Compound	Symmetry	System	Functional	Remark	Cell volume per atom [A^3/atom]	expt.
ordered CdS₀.₅Se₀.₅	Pm	-0.5% uniaxial strain along [100]	DFT-PBEsol	-	26.4	-
HfZrCN	R3m	-0.8% biaxial strain in the (0001) plane	MACE-MPA-0 (machine-learned potential)	-	12.1	-
MgCd4O5	R3m	-	DFT-PBE	-	16.1	-
NiCu	P3̄m1	-	EAM (force field)	-	11.5	-
KTeSeO6	Imma	-	SevenNet-l3i5 (machine-learned potential)	-	14.4	-
MoTiS₄	P4̄m2	-	PET-OMat-S (machine-learned potential)	-	18.0	-
Mg₃Zr₂O₇	I4/mmm	-	rigid-ion Morse (force field)	-	13.4	-
Cu₂P₂S₇	C2/m	-	MACE-MPA-0 (machine-learned potential)	doubtful: it relaxed to a cell whose proportions differ from the given one's by over 8%	21.5	-
Cs₂TiF₆	P3̄m1	-	PET-OMat-S+D3(BJ) (machine-learned potential)	-	18.8	volume = 18.59 Å³/atom (295 K, diffraction)
MgCd₂Zn₂Te₅	R3m	-	PBE+D3(BJ)	-	32.0	-
wolframite-type ScTaO₄	-	-	DFT-PBE	-	11.9	-
BiFeO2S	P4mm	+4.5% uniaxial strain along [110]	DFT-PBE	-	16.9	-
B2 RuGa	Pm-3m	-	DFT-r2SCAN	-	13.5	volume = 13.64 Å³/atom (diffraction)
RbHf₂PCl₆	P4/mmm	-	PET-OMat-S (machine-learned potential)	-	25.8	-
Ni6GeSi	P4/mmm	-1% biaxial strain in the (001) plane	DFT-PBEsol	-	10.6	-
TiAl2	Cmmm	-	SevenNet-l3i5 (machine-learned potential)	-	15.9	volume = 16.09 Å³/atom (diffraction)
Zn₂NI	P3m1	-	PET-OMAD-S+D3(BJ) (machine-learned potential)	-	18.5	-
WMo2VS8	P3m1	+1.5% biaxial strain in the (0001) plane	PBE+D3(BJ)	-	17.5	-
WRuO₄	Cmmm	-1.5% biaxial strain in the (100) plane	DFT-PBEsol	-	10.4	-
TiWZn₆	P4/mmm	+1% biaxial strain in the (001) plane	vdW-DF2	-	15.5	-
WC-type NbN	P6̄m2	-	DFT-r2SCAN	-	11.1	volume = 10.44 Å³/atom (diffraction)
HfZrO4	P4/nbm	-	DFT-PBEsol	-	10.8	-
vacancy-ordered double perovskite Cs₂SnI₆	-	-	DFT (LDA)	-	40.7	volume = 43.67 Å³/atom (293 K, diffraction)
hcp Hf	P6₃/mmc	-	optB88-vdW	-	22.4	volume = 22.35 Å³/atom (diffraction)